compound  symmetry  system  lab value  functional  remark  result
Bi3GeSbTe7  P3m1, no. 156  +3% equibiaxial strain in (0001)  -  rev-vdW-DF2  -  elastic strain energy 11.03 meV/atom; average in-plane normal stress (+ tensile, − compressive) 1.802 GPa
ordered CuIn0.25Ga0.75O2  C2/m, no. 12  under biaxial strain of +1.6% in the (001) plane, other dimensions fixed  -  DFT (LDA)  -  average in-plane normal stress (+ tensile, − compressive) 6.852 GPa
ordered SrHf0.5Ti0.5O3  I4/m, no. 87  -  -  DFT (LDA)  -  E_f -3.62 eV per atom
Cd6S3Se2Te  P3m1, no. 156  +1.5% equibiaxial strain in (0001)  -  DFT-PBE  doubtful: the gap is so narrow that the bands may be crossed or inverted  computed E_g^dir 0.021 eV
Ta2Zr  I4/mmm, no. 139  uniaxial strain ∥ [001]: +1.5%  -  DFT-PBE  -  DOS within ~0.2 eV of E_F 1.275 states/eV per atom; elastic strain energy 1.851 meV/atom; longitudinal stress in uniaxial tension (+) or compression (−) 1.807 GPa
ZB indium phosphide  -  -1.5% equibiaxial strain in (001)  unstrained InP (zinc blende, F-43m): highest zone-centre phonon 305 cm⁻¹ (single crystal, 300 K, Raman scattering)  Vashishta (force field)  without LO-TO splitting  maximum zone-center phonon frequency (no LO-TO splitting) 331 cm^-1
3C-SiC  F-43m  -  shear modulus 192 GPa (zinc blende (3C, beta), quoted earlier experiment), Young's modulus 400 GPa (β, ceramic), Poisson's ratio 0.16 (β, cubic, polycrystal, CVD material), microindentation hardness 25.5 GPa (β), longitudinal speed of sound 11.2 km/s (cubic)  EDIP (force field)  -  arithmetic mean of the Voigt and Reuss shear moduli 152.1 GPa; aggregate Young's modulus Y (VRH) 372.6 GPa; total energy with respect to the P63mc structure 0.00 meV/atom; ν_H 0.225; H_V (empirical estimate) 22.96 GPa; longitudinal sound velocity v_l (polycrystalline) 11.56 km s⁻¹
rutile magnesium fluoride  P42/mnm, no. 136  under biaxial strain of -3.6% in the (001) plane, other dimensions fixed  unstrained MgF2 (P42/mnm): band gap 12.4 eV (reflectance)  DFT-PBEsol  -  computed energy gap 7.34 eV
IrO4W  P-6m2, no. 187  -  -  vdW-DF-C09  -  atomic volume 11.5 Å^3/atom
O5Se4W3  Amm2, no. 38  pressurized to 0.5 GPa  -  DFT (LDA)  -  atomic volume 20.7 Å^3/atom
gamma-NOTa  -  -  band gap 2.03 eV (powder, optical)  HSE06@PBE  -  computed energy gap 3.57 eV
In4NP2As  R3m  -  -  GFN1-xTB (tight binding)  -  atomic volume 24.5 Å^3/atom